Simulation summary

Q: What does MS2 give for Ti2InN (space group R3m)?
A: The theoretical energy gap is 0.00 eV.
In the lab, Ti2InN (Cr2AlC type, P63/mmc) shows a band gap of 0 eV (a metal, no gap).

Q: What does PET-OMAD-S (machine-learned potential) give for GaAlP2 (space group R3m) (-0.75% biaxial strain in the (0001) plane)?
A: The lowest zone-centre optic mode frequency (negative when imaginary) is 84.31 cm-1.

Task: estimate the DFT (LDA) result for CaBiTe3 (space group C2/m) (remark: doubtful: the gap is so narrow that the bands may be inverted).
Answer: effective mass of electrons 0.40 m_e

Q: What does DFT (LDA) give for Na2MnSnSe4 (space group I-4) (remark: doubtful: it includes the strain energy of another functional's geometry)?
A: The heat of formation is -0.55 eV/atom.

Q: What does DFT (LDA) give for KZn2BO3Cl2 (space group R32) (remark: without LO-TO splitting)?
A: The highest-frequency Γ mode without LO–TO splitting is 1280 cm-1.

Task: estimate the hybrid DFT (HSE06) result for chalcopyrite AgGaS2 (+2.4% uniaxial strain along [110], other dimensions held) (remark: without LO-TO splitting).
Answer: highest-frequency Γ mode without LO–TO splitting 353 cm-1
Measurements on unstrained AgGaS2 (I-42d) find a highest zone-centre phonon of 368 cm⁻¹ (a transverse E mode).

Q: What does DFT (r2SCAN) give for CaZn4 (space group I4/mmm)?
A: The product of resistivity and electron mean free path along the c direction is 10.36 10⁻¹⁶ Ω m².

Task: estimate the DFT (r2SCAN) result for MgCdZn2O4 (space group P3m1) (remark: without LO-TO splitting).
Answer: highest-frequency Γ mode without LO–TO splitting 604 cm-1

Q: What does DFT (PBEsol) give for CsRbK2Cd4As4 (space group C2/m)?
A: The volume is 31.0 Å^3/atom.

Q: What does MACE-MPA-0 (machine-learned potential) give for Mo2PtNi (space group Pmmm)?
A: The lowest zone-centre optic mode frequency (negative when imaginary) is 100.8 cm-1.

Task: estimate the hybrid DFT (HSE06) result for LuNi4Au (space group F-43m) (remark: without LO-TO splitting).
Answer: highest-frequency Γ mode without LO–TO splitting 324 cm-1

Task: estimate the DFT (LDA) result for Al5Y (space group P4/mmm) (remark: doubtful).
Answer: electronic density of states near the Fermi level (within about 0.2 eV) 0.465 states/eV per atom